DFT results

compound	space group	system	experiment	functional	remark	volume [Å³ per atom]
Ba<sub>4</sub>Ti<sub>3</sub>O<sub>10</sub>	Cmce	-1.2% uniaxial strain along [010]	-	GGA-PBEsol	-	13.5
TiWMo2Se6Te2	Cm	+0.5% biaxial strain in the (100) plane	-	PBE+D3(BJ)	-	21.2
cerium(III) oxychloride	Cmme	-	CeOCl (P4/nmm): volume 19.08 Å³/atom (diffraction)	GGA-PBE	-	19.3
Ga<sub>3</sub>Al<sub>3</sub>As<sub>5</sub>Sb	Cm	+1% biaxial strain in the (001) plane	-	GFN1-xTB (tight binding)	-	23.8
NaScHf2O6	I-42m	-	-	CHGNet 0.3.0 (machine-learned potential)	-	12.5
In3B5N8	Pmm2	at 1 GPa	-	DFT-LDA	-	10.5
ordered Al<sub>1.5</sub>Ga<sub>0.5</sub>O<sub>3</sub>	R32	R32 order with 46% unlike pairs	-	MACE-MPA-0 (machine-learned potential)	-	9.0
aluminium	Ia-3d	-	Al (Fm-3m): volume 16.60 Å³/atom (diffraction)	SevenNet-l3i5 (machine-learned potential)	-	24.2
ordered HfS<sub>1.75</sub>Se<sub>0.25</sub>	R3m	-	-	MACE-MPA-0 (machine-learned potential)	-	23.7
In2Te3	Imm2	+1% uniaxial strain along [001]	unstrained In2Te3 (F-43m): volume 35.18 Å³/atom (diffraction)	PBE+D3(BJ)	-	35.6
RuCoAl<sub>2</sub>	P4/mmm	at 6 GPa	-	GGA-PBEsol	-	12.0
RhCuAl<sub>4</sub>	P4/mmm	at 6 GPa	-	GGA-PBEsol	-	15.6
titanium(III) nitride	-	-	volume 9.51 Å³/atom (diffraction)	PW91	-	9.6
CuPt-ordered InP<sub>0.5</sub>As<sub>0.5</sub>	R3m	-	-	GFN1-xTB (tight binding)	-	27.2
Pb3C2Ge	P3m1	at 2 GPa	-	GGA-PBEsol	-	21.7
lithium tetrabromogallate	Cmmm	-	-	SevenNet-0+D3(BJ) (machine-learned potential)	-	25.6
Bi<sub>8</sub>Te<sub>9</sub>	R-3m	-	volume 34.02 Å³/atom (diffraction)	GFN1-xTB (tight binding)	-	30.8
Ba<sub>2</sub>ScBiO<sub>6</sub>	P4/mmm	-	-	GGA-PBE	-	15.5
FeSb	P63/mmc	spins alternating (10-10) planes	-	GGA-PBE	-	17.7
Si4CSn3	Pm	-	-	MACE-MPA-0 (machine-learned potential)	-	22.3
ordered In<sub>0.4</sub>Ga<sub>0.2</sub>Al<sub>0.4</sub>P	Cm	-	-	PET-OMat-S (machine-learned potential)	-	22.9
MoSSe	P-6m2	-	-	DFT-LDA	-	18.2
VCo<sub>2</sub>	P-3m1	-	-	GGA-PBEsol	-	10.9
PtCu<sub>5</sub>Al<sub>2</sub>	R-3m	-	-	r²SCAN	-	12.6
InGa<sub>2</sub>P<sub>3</sub>	Cm	+1.5% uniaxial strain along [100]	-	GFN1-xTB (tight binding)	-	23.6
Mg2Pb	Fm-3m	-	volume 26.38 Å³/atom (293 K, diffraction)	PET-OMat-S (machine-learned potential)	-	27.5
ordered In<sub>0.5</sub>Al<sub>0.5</sub>P<sub>0.5</sub>Sb<sub>0.5</sub>	R3m	-2.4% biaxial strain in the (0001) plane	-	PET-OMat-S (machine-learned potential)	-	27.1
Cd4GeS6	Cc	-	volume 23.09 Å³/atom (diffraction)	PET-OMat-S+D3(BJ) (machine-learned potential)	-	23.3
BiFeO3	P4mm	+1.5% biaxial strain in the (001) plane	unstrained BiFeO3 (R3c): volume 12.40 Å³/atom (10 K, diffraction)	rev-vdW-DF2	-	13.2
B<sub>3</sub>Al<sub>2</sub>Sb<sub>5</sub>	I-4m2	+0.5% biaxial strain in the (001) plane	-	CHGNet 0.3.0 (machine-learned potential)	doubtful: it relaxed to a cell whose proportions differ from the given one's by over 8%	22.1
MoSn3S8	R-3m	-	-	MACE-MPA-0 (machine-learned potential)	-	23.3
silicon(IV) oxide	Pna2<sub>1</sub>	-	SiO2 (P3221): volume 12.54 Å³/atom (diffraction)	vdW-DF2	-	14.1